DFT results

| Formula | Symmetry | Case | Method | Remark | Result | experiment |
|---|---|---|---|---|---|---|
| Ta2Ru | Cmcm | neutral Ta vacancy (next to 4 Ru and 10 Ta), 36-atom cell | r2SCAN meta-GGA | - | near-Fermi-level density of states (DOS, window half-width ≈ 0.4 eV) 0.703 states/eV per atom | - |
| Cs5AuBr4 | No. 139 | - | MACE-MPA-0 (machine-learned potential) | - | GH 3.86 GPa; Hill-averaged Young's modulus 10.10 GPa; elastic constant C11 13.73 GPa; elastic constant C12 9.21 GPa; elastic constant C13 3.38 GPa; elastic constant C33 20.54 GPa | - |
| Ti3Mo2Pt | Cmmm | - | DFT (PBEsol) | - | compression modulus 200 GPa | - |
| Ti3Sn | Pm-3m | - | BEEF-vdW | - | near-Fermi-level density of states (DOS, window half-width ≈ 0.4 eV) 1.542 states/eV per atom | - |
| In3P2As(10-10) surface | No. 186 | thickness t = 10.9 Å | HSEsol | - | theoretical minimum vertical band gap 1.411 eV | - |
| Ga5AlN5As | No. 8 | O atom occupying a N lattice site (O_N) (site 3 of 5), 1 of 15 replaced | r2SCAN meta-GGA | - | lattice constant a 12.30 Å; cell length b 3.324 Å; unit cell dimension c 7.919 Å; mean dopant-site bond length (CN = 4) 2.053 Å; per-atom volume change ΔV/V0 1.153 % | - |
| Ge8S3Se3Te2 | Cm | sheet, 2 layers | HSE06 hybrid DFT | - | theoretical VBM–CBM gap 1.3 eV | - |
| BaSi2 | P4332 | Al substituting for Si, 1 in 32 | mBEEF | doubtful: it includes the strain energy of another functional's geometry | energy of substitution 0.2 eV | - |
| MnSn2 | No. 140 | - | DFT (PBEsol) | - | near-Fermi-level density of states (DOS, window half-width ≈ 0.4 eV) 0.604 states/eV per atom; spin polarisation of the electronic states near the Fermi level -28.39 %; maximum local spin moment 2.266 Bohr magnetons | ordered moment = 2.33 μB (for Mn, neutron diffraction) |
| ScSe2 | - | Ti substituting for Sc in a sheet, 1 in 12 | HSE06 hybrid DFT | - | energy of substitution 1.7 eV | - |
| Ta2Mo3S5Se5 | No. 8 | - | rev-vdW-DF2 | - | near-Fermi-level density of states (DOS, window half-width ≈ 0.4 eV) 0.400 states/eV per atom | - |
| Sc5HfN4 | - | thin film exposing the (100) face, with a thickness of about 13 Å, orientation given in the ordered crystal's own axes | v2-sregTM | - | WF 2.8 eV | - |